Computed values

PBE+D3 run on InN (F-43m) finished: volume = 15.8 Å³ per atom; vs expt.: InN (P63mc): volume = 15.39 Å³/atom (diffraction)
PET-OMAD-S (machine-learned potential) run on SbGe2 (P2) finished: volume = 21.5 Å³ per atom
PBE+D3(BJ) run on ordered MgBr0.5Cl1.5 (Cm) finished: volume = 23.3 Å³ per atom
PET-OMat-S (machine-learned potential) run on wurtzite boron phosphide (P6_3mc) finished: volume = 11.8 Å³ per atom; vs expt.: BP (F-43m): volume = 11.77 Å³/atom (diffraction)
DFT-PBE run on Fe2CoAu (Pmmm) finished: volume = 13.3 Å³ per atom
DFT-PBEsol run on rutile hafnia (P4_2/mnm) finished: volume = 12.5 Å³ per atom; vs expt.: HfO2 (P21/c): volume = 11.53 Å³/atom (diffraction)
DFT-PBE run on Sn2Pb2SeS3 (P4/mmm) finished: volume = 26.8 Å³ per atom
MACE-MPA-0 (machine-learned potential) run on RhCo3Ni (Imm2) finished: volume = 11.8 Å³ per atom
DFT-PBE run on ScInO3 (R3c) finished: volume = 12.6 Å³ per atom
PBE+D3(BJ) run on ZnI2O6 (P3) finished: volume = 14.3 Å³ per atom
DFT-PBE run on InGaO3 (R3c) finished: volume = 11.5 Å³ per atom; vs expt.: InGaO3 (P63/mmc): volume = 11.42 Å³/atom (diffraction)
DFT-PBEsol run on TiNbN2 (I4_1/amd) finished: volume = 9.9 Å³ per atom
PET-OMAD-S (machine-learned potential) run on Nb2CSb MAX phase finished: volume = 15.6 Å³ per atom
DFT-PBEsol run on CsRb3IrCuC4 (P3m1) finished: volume = 26.0 Å³ per atom
PET-MAD-S 1.6 (machine-learned potential) run on Hf4CN3 (Pm-3m) finished: volume = 11.8 Å³ per atom
PET-MAD-S 1.6+D3(BJ) (machine-learned potential) run on BiAlO3 (C2/m) finished: volume = 12.5 Å³ per atom
DFT-PBE run on GeSi5 (I-4m2) finished: volume = 21.0 Å³ per atom
PET-OMat-S (machine-learned potential) run on NbVN2 (P3m1) finished: volume = 12.2 Å³ per atom
DFT-PBEsol run on layered hexagonal scandium nitride finished: volume = 13.1 Å³ per atom; vs expt.: ScN (Fm-3m): volume = 11.39 Å³/atom (diffraction)
rev-vdW-DF2 run on Sn4SSe2Te (Pm) finished: volume = 28.2 Å³ per atom
DFT-PBEsol run on Ag3Sb (Pmmn) finished: volume = 18.6 Å³ per atom; vs expt.: volume = 19.03 Å³/atom (diffraction)
PET-OMat-S (machine-learned potential) run on MnCoNi6 (P4/mmm) finished: volume = 11.1 Å³ per atom
MACE-MPA-0 (machine-learned potential) run on Sn4SiGe3O16 (Immm) finished: volume = 10.9 Å³ per atom
MACE-MPA-0 (machine-learned potential) run on CdBe4S3Se2 (R3m) finished: volume = 17.9 Å³ per atom